Calculated properties

In2Al3N5 (R3m), at 10 GPa | DFT (r2SCAN) | lattice constant a 3.196 Å | lattice constant c 39.93 Å | density 5.368 g/cm³ | mean distance to the nearest neighbour 1.899 Å | shortest distance from Al to its first shell of neighbours 1.825 Å | longest distance from Al to its first shell of neighbours 1.935 Å
Ga3BP4 (Amm2) | DFT-PBEsol | calculated band gap 0.75 eV
B2NP (Pmn21) | DFT (r2SCAN) | lowest optical phonon at the zone centre (negative if imaginary) 239.7 cm⁻¹ | mean lattice thermal conductivity at 300 K 53.75 W/(m K) | mean lattice thermal conductivity at 300 K with a single isotope of each element 56.60 W/(m K)
Sn2SiC (P3m1), +1% uniaxial strain along [0001] | hybrid DFT (HSE06) | calculated band gap 0.00 eV
YNiAl2 (Cmcm) | DFT (r2SCAN) | electron-phonon coupling constant λ 0.247 | electrons' mean free path at 300 K 9.630 nm
Cs3KPt2H4 (P-4m2) | r²SCAN+D3(BJ)-ATM | mean electron mass 0.74 m_e
LaCuP (P6_3/mmc) | DFT-PBEsol | elastic constant C44 69.75 GPa | Drude plasma energy (mean over directions) 3.368 eV | Drude plasma energy (in the basal plane) 3.753 eV | Drude plasma energy (along c) 2.422 eV | resistivity times mean free path, ρλ (mean over directions) 13.83 10⁻¹⁶ Ω m² | resistivity times mean free path, ρλ (in the basal plane) 11.77 10⁻¹⁶ Ω m²
In3BP4 (Pmm2) | DFT (LDA) (remark: doubtful: the gap is so narrow that the bands may be inverted) | mean electron mass 0.30 m_e
BaSrPdAg (Amm2), (001) in-plane biaxial strain of -2% | hybrid DFT (HSE06) | calculated band gap 0.00 eV
CsVTe2 (C2/c) | r²SCAN+rVV10 | density of states within about 0.4 eV of the Fermi level 0.439 states/eV per atom | spin polarisation near the Fermi level 99.06 % | largest spin moment on one atom 2.096 μB
CuAl6Ge2 (P-62m) | DFT (LDA) | volume 15.9 Å³/atom
Ca2N2S (C2/c), +0.8% uniaxial strain along [010] | hybrid DFT (HSE06) (remark: doubtful) | calculated band gap 0.21 eV
Mg2Y3Ag (P4/mmm), using the Mg2Sc3Ag cell parameters | DFT (r2SCAN) | resistivity times mean free path, ρλ (along c) 25.34 10⁻¹⁶ Ω m²
Cd3S2Se (R3m) | PET-OMat-S (machine-learned potential) | volume 27.4 Å³/atom
4H-SnS2 | HSE06+D3 | lowest optical phonon at the zone centre (negative if imaginary) 21.87 cm⁻¹
Rb2I2BrCl (P-1), (2,2) superlattice | r²SCAN+D3(BJ) (remark: doubtful: it includes the strain energy of another functional's geometry) | energy of formation -1.60 eV/atom
Zr2LiS4 (P2/m) | DFT (r2SCAN) | density of states within about 0.2 eV of the Fermi level 0.345 states/eV per atom
InGa2AlP4 (P-42m), (001) in-plane biaxial strain of +0.5% | DFT (r2SCAN) | volume 21.7 Å³/atom
NbZnPt2 (P4/mmm) | DFT-PBEsol | elastic Debye temperature 265.9 K
Ba2HfO4 (I4/mmm), using the Ba2GeO4 cell parameters | DFT-PBEsol | lowest optical phonon at the zone centre (negative if imaginary) 110.4 cm⁻¹ | mean electronic relative permittivity 4.610 | long-wavelength refractive index (mean over directions) 2.147 | birefringence (extraordinary less ordinary index) 0.043
SrHfO3 (R-3) | PET-OMat-S (machine-learned potential) | mean lattice thermal conductivity at 300 K 6.457 W/(m K) | lattice thermal conductivity across the c axis at 300 K 7.274 W/(m K) | lattice thermal conductivity along the c axis at 300 K 4.822 W/(m K) | mean lattice thermal conductivity at 300 K with a single isotope of each element 6.474 W/(m K); vs measured: SrHfO3 (Pnma): thermal conductivity 5.2 W/(m K) (at 300 K); SrHfO3 (orthorhombic perovskite, Pnma): thermal conductivity 5.2 W/(m K) (polycrystal, 298 K, corrected to full density); SrHfO3 (perovskite, Pnma): thermal conductivity 5.2 W/(m K) (polycrystal, 298 K)
AlPS4 (I-4), (001) in-plane biaxial strain of -1% | DFT (LDA) | calculated smallest direct gap 2.483 eV
RbGaGe (P6_3/mmc) | r²SCAN0 | calculated smallest direct gap 1.621 eV
CsNaSe (P-6m2) | hybrid DFT (HSE06) | volume 36.3 Å³/atom; vs measured: CsNaSe (P4/nmm): volume 33.56 Å³/atom (diffraction)
CaTiGa (P4/nmm) | DFT (r2SCAN) | phonon-limited resistivity at 300 K 41.0 μΩ cm
HfZrTiS6 (Cm), +2.4% axial strain along [010] at fixed cross-section | DD-RSH-CAM | calculated smallest direct gap 1.609 eV
Li4CuNF2 (Immm) | DFT-PBEsol | mean electron mass 0.60 m_e
BaZrSe3 (Pm-3m) | hybrid DFT (HSE06) | calculated band gap 0.66 eV
AlGa3N2Sb2 (P3m1) | r²SCAN-L | volume 19.3 Å³/atom
Nb2Si (I4/mcm) | DFT (r2SCAN) | resistivity from phonons at 300 K (in the basal plane) 57.08 μΩ cm | resistivity from phonons at 300 K (along c) 30.74 μΩ cm | electron-phonon coupling constant λ 0.401 | electrons' mean free path at 300 K 4.465 nm
ZrInZn2 (I-4m2) | MACE-MPA-0 (machine-learned potential) (remark: without LO-TO splitting) | top optical phonon 170 cm-1
Nb2WRuC4 (P3m1) | r²SCAN+SOC | density of states within about 0.2 eV of the Fermi level 0.416 states/eV per atom